Computed values

triclinic KGd(SO<sub>4</sub>)<sub>2</sub> (P-1, No. 2) was studied in DFT-HSE06, where its calculated bandgap energy equals 7.38 eV.

Within DFT-r2SCAN, orthorhombic Pd<sub>3</sub>Cd<sub>2</sub>In (Cmmm, No. 65) is found to have a calculated bandgap energy of 0.00 eV.

Tl2Cr2US6 (C2/m, monoclinic) was studied in DFT-HSE06, where its calculated bandgap energy equals 1.54 eV.

Within DFT-HSE06, RhSi3P3 (P21) is found to have a calculated bandgap energy of 1.78 eV.

Within DFT-HSE06, tetragonal Ba<sub>2</sub>ZnS<sub>2</sub>F<sub>2</sub> (P-4m2, No. 115) is found to have a calculated bandgap energy of 3.30 eV.

Experimentally, Sr2YNbO6 (P21/c) has a band gap of 3.9 eV (powder, diffuse reflectance). cubic Sr<sub>2</sub>YNbO<sub>6</sub> (Pn-3, No. 201) was studied in DFT-HSE06, where its calculated bandgap energy equals 4.77 eV.

Within DFT-r2SCAN, CoIrPd (I4mm) is found to have a calculated bandgap energy of 0.00 eV.

triclinic NiAlW<sub>2</sub>O<sub>8</sub> (P1, No. 1) was studied in DFT-HSE06, where its calculated bandgap energy equals 1.30 eV.

hexagonal Hf<sub>3</sub>Au<sub>4</sub>Si<sub>2</sub> (P-62m, No. 189) was studied in DFT-HSE06, where its calculated bandgap energy equals 0.00 eV.

Within DFT-r2SCAN, tetragonal La<sub>2</sub>PtCu<sub>3</sub>Ge<sub>4</sub> (P-4m2, No. 115) is found to have a calculated bandgap energy of 0.00 eV.

tetragonal AgPd<sub>2</sub>F<sub>6</sub> (P4<sub>2</sub>/mnm, No. 136) was studied in DFT-HSE06, where its calculated bandgap energy equals 1.02 eV.

Within DFT-HSE06, rhombohedral CoTi<sub>3</sub>Se<sub>6</sub> (R-3, No. 148) is found to have a calculated bandgap energy of 0.26 eV.

tetragonal Rb<sub>2</sub>CaI<sub>2</sub>Br<sub>2</sub> (I4/mmm, No. 139) was studied in DFT-HSE06, where its calculated bandgap energy equals 4.98 eV.

Within GW (G0W0@r²SCAN), Mg3Hg2Se5 (I-4m2) is found to have a calculated bandgap energy of 1.71 eV.

Within DFT-HSE06, cubic ScRuIrSi (F-43m, No. 216) is found to have a calculated bandgap energy of 0.35 eV.

Tl3YPu2Te6 (C2/m) was studied in r²SCAN+rVV10, where its calculated bandgap energy equals 0.53 eV.

trigonal Sr<sub>3</sub>CaTc<sub>2</sub>N<sub>6</sub> (P-3m1, No. 164) was studied in DFT-HSE06, where its calculated bandgap energy equals 2.12 eV.

monoclinic Ca<sub>2</sub>Zr<sub>3</sub>O<sub>8</sub> (C2/m, No. 12) was studied in DFT-HSE06, where its calculated bandgap energy equals 5.40 eV.

Experimentally, NbSbO4 (Pna21) has a band gap of 3.1 eV (powder, diffuse reflectance). Within DFT-r2SCAN, triclinic NbSbO<sub>4</sub> (P-1, No. 2) is found to have a calculated bandgap energy of 2.70 eV.

hexagonal Y<sub>2</sub>NiSb<sub>2</sub> (P6<sub>3</sub>/mmc, No. 194) was studied in DFT-r2SCAN, where its calculated bandgap energy equals 0.00 eV.

Within DFT-HSE06, monoclinic BaCa(HPO<sub>4</sub>)<sub>2</sub> (P2<sub>1</sub>/c, No. 14) is found to have a calculated bandgap energy of 7.32 eV.

tetragonal Sc<sub>3</sub>NiIr<sub>2</sub> (P4/mmm, No. 123) was studied in DFT-r2SCAN, where its calculated bandgap energy equals 0.00 eV.

Experimentally, Tb4GaSbS9 (Aea2) has a band gap of 2.44 eV (orthorhombic). orthorhombic Tb<sub>4</sub>GaSbS<sub>9</sub> (Aea2, No. 41) was studied in DFT-HSE06 (remark: 4f levels left out), where its calculated bandgap energy equals 3.13 eV.

Within DFT-HSE06, double perovskite Ca<sub>2</sub>MnReO<sub>6</sub> is found to have a calculated bandgap energy of 1.15 eV.